First-principles data

KOs2O6 (space group Fd-3m)
functional: PBE0
calculated energy band gap: 0.0 eV
measured: band gap 0 eV (β-pyrochlore, a metal, no gap)

delta-Y2S3 (space group P21/m), on the r2SCAN structure
functional: PBEsol with ACBN0's U's
calculated energy band gap: 2.7 eV
measured: band gap 2.58 eV (monoclinic)

1T-ZrS2, on the r2SCAN+rVV10 structure
functional: DD-r2SCANH with spin-orbit coupling
calculated energy band gap: 1.9 eV
measured: band gap 1.68 eV (1T)

geikielite (MgTiO3)
functional: PBE0
calculated energy band gap: 6.2 eV
measured: band gap 3.7 eV (geikielite)

monoclinic Li2In2SiS6 (space group Cc)
functional: rVV10
calculated energy band gap: 1.9 eV
measured: band gap 3.61 eV (powder)

orthorhombic Rb(H2SeO3)(HSeO3) (space group P2_12_12_1), on the r2SCAN structure
functional: r2SCAN0
calculated energy band gap: 6.6 eV
measured: optical gap 4.84 eV (single crystal, 293 K, optical absorption edge)

NH4Cl phase III
functional: r2SCAN+D4
calculated energy band gap: 5.8 eV

monoclinic K2EuSiSe5 (space group P2_1/c), on the r2SCAN+rVV10 structure
functional: HISS
calculated energy band gap: 2.6 eV
measured: band gap 2.0 eV (monoclinic)

skutterudite CoAs3, on the r2SCAN structure
functional: mBJ
calculated energy band gap: 0.3 eV
measured: band gap 0.25 eV (skutterudite, approximate)

zinc-blende InSb (space group F-43m), on the r2SCAN+rVV10 structure
functional: QSGW with the vertex
calculated energy band gap: 0.3 eV
measured: band gap 0.18 eV (zincblende, 298 K)

kesterite Cu2ZnGeS4, on the r2SCAN structure
functional: CAM-B3LYP
calculated energy band gap: 4.6 eV
measured: band gap 2.07 eV (300 K, optical transmission)

spinel HgCr2S4
functional: HSE06+D3
remark: D3 may have made this false
calculated energy band gap: 1.0 eV
measured: optical gap 1.4 eV (optical absorption edge)

willemite (Zn2SiO4)
functional: AM05
calculated energy band gap: 3.0 eV
measured: band gap 5.4 eV (willemite)

monoclinic CrS (space group C2/c)
functional: rev-vdW-DF2
calculated energy band gap: 0.0 eV

diamond cubic Si
functional: r²SCAN
calculated energy band gap: 0.8 eV
measured: band gap 1.14 eV (diamond, 298 K)

2-MnP4
functional: B3LYP
calculated energy band gap: 1.9 eV
measured: MnP4 (monoclinic 8-layer (8L), C2/c): band gap 0.28 eV (single crystal, thermal gap, twice the resistivity activation energy, resistivity vs temperature)